Calculated properties

Q: What does vdW-DF2 give for matlockite-type SrClF [P4/nmm]?
A: The c33 is 71.7 GPa, the c44 is 25.6 GPa and the c66 is 27.7 GPa.
As measured, it has a C33 of 76.8 GPa (ultrasonic and Brillouin scattering), a C44 of 28.7 GPa (ultrasonic and Brillouin scattering) and a C66 of 31.5 GPa (ultrasonic and Brillouin scattering).

Q: What does AM05 give for Tl2Te3 [Cc]?
A: The enthalpy of formation is -0.13 eV atom⁻¹.
As measured, Tl2Te3 (C2/c) has a formation enthalpy of -90.2 kJ/mol, or -0.187 eV per atom (at 298 K, by electromotive force measurements).

Task: estimate the vdW-DF-cx result for fluorite CdF2 [Fm-3m].
Answer: enthalpy of formation -2.22 eV atom⁻¹
When CdF2 (Fm-3m) is measured, the formation enthalpy is -700.4 kJ/mol, or -2.42 eV/atom (298 K, fluorine bomb calorimetry).

Q: What does HISS give for perovskite ScSmO3 (on the r2SCAN structure) (remark: 4f levels left out)?
A: The computed energy band gap is 7.16 eV.
Measurements on ScSmO3 (Pnma) find an optical gap of 5.55 eV (from extrapolating the direct absorption edge, at an unstated temperature, by spectroscopic ellipsometry, on a film).

Task: estimate the r2SCAN+U result for triclinic WCuO4.
Answer: c33 199 GPa, c44 78.4 GPa and c66 74.6 GPa

Q: What does r2SCAN+rVV10, corrected for spin-orbit coupling give for orthorhombic CuPbAsS3 [Pmn2_1]?
A: The enthalpy of formation is -0.36 eV atom⁻¹.

Task: estimate the optB86b-vdW result for Y3Ga5O12 [Ia-3d].
Answer: speed of sound for longitudinal waves 6.95 km s⁻¹, transverse speed of sound 3.82 km s⁻¹ and Debye temperature TD 557 K
Measurements on it find a Debye temperature of 584.5 K (garnet).

Task: estimate the r2SCAN0 result for orthorhombic Gd2Ba3P4S16 [Pbcn].
Answer: lattice parameter a 19.292 angstrom, unit-cell parameter b 10.341 angstrom and unit-cell edge length c 12.824 angstrom
When it is measured, a = 19.127, b = 10.28, c = 12.648 Å (293 K, diffraction, on the paper's own axes).

Q: What does PBE0 give for tolbachite (CuCl2) [C2/m] (remark: in its own antiferromagnetic order)?
A: The magnetization M is 0.00 Bohr magnetons per atom.

Q: What does DFT (PBEsol) give for A15 IrV3?
A: The enthalpy of formation is -0.50 eV atom⁻¹.

Q: What does OFR2 give for hexagonal Zr5Ge3 [P6_3/mcm]?
A: The lattice parameter a is 8.042 angstrom and the unit-cell edge length c is 5.587 angstrom.
Experiment gives it a = 8.049, c = 5.613 Å (hexagonal Mn5Si3-type, powder, XRD Rietveld refinement).

Q: What does optB86b-vdW give for tetragonal Al14Ca12O33 [I-4]?
A: The lattice parameter a is 12.035 angstrom and the unit-cell edge length c is 11.934 angstrom.

Task: estimate the RPBE result for monoclinic V4Ba3O13 [C2/c] (remark: it relaxed far from the starting structure).
Answer: enthalpy of formation -2.66 eV atom⁻¹

Q: What does r2SCAN meta-GGA give for Zn2P2S6 [C2/m]?
A: The enthalpy of formation is -0.52 eV atom⁻¹.

Q: What does RPBE give for siderite (FeCO3) [R-3c]?
A: The enthalpy of formation is -1.07 eV atom⁻¹.
In the lab, it shows a formation enthalpy of -737 kJ/mol (siderite, 298 K).

Task: estimate the G0W0 from PBE result for chalcopyrite CdGeP2 [I-42d] (on the r2SCAN structure).
Answer: computed lowest direct bandgap 1.44 eV
In the lab, CdGeP2 (I-42d) shows a band gap of 1.8 eV (0 K).

Task: estimate the HSEsol result for Zn3As2 [P42/nmc].
Answer: computed lowest direct bandgap 0.53 eV
As measured, Zn3As2 (I41/acd) has a band gap of 1.0 eV.

Task: estimate the PET-OMATPES (a learned potential that was trained on r2SCAN), at its own relaxed structure and not DFT's result for CuAu-I-type PtMn.
Answer: V/N 15.0 A^3/atom
As measured, PtMn (P4/mmm) has a volume of 14.66 Å³/atom (diffraction).

Q: What does PBE0 give for hexagonal Hg3AsS4Br [P6_3mc] (on the r2SCAN structure)?
A: The computed energy band gap is 3.05 eV.
Experiment gives it a band gap of 2.43 eV (optical absorption).

Q: What does optB88-vdW give for rock-salt TmAs [Fm-3m]?
A: The V/N is 23.4 A^3/atom.
Experimentally, it has a volume of 23.28 Å³/atom (diffraction).

Q: What does BLYP give for Ti2GaN [P63/mmc]?
A: The V/N is 13.6 A^3/atom.

Task: estimate the HSE06 hybrid DFT result for orthorhombic EuF3.
Answer: site-resolved spin magnetic moment of Eu 5.89 μ_B

Q: What does HSEsol give for hexagonal Ga3Nd3Ge2O10S3 [P-62c]?
A: The enthalpy of formation is -2.31 eV atom⁻¹.

Q: What does revPBE give for orthorhombic Ta2CaO6 [Pnma] (remark: of the electrons alone, at long wavelengths)?
A: The refr. index is 2.20 and the optical birefringence is 0.214.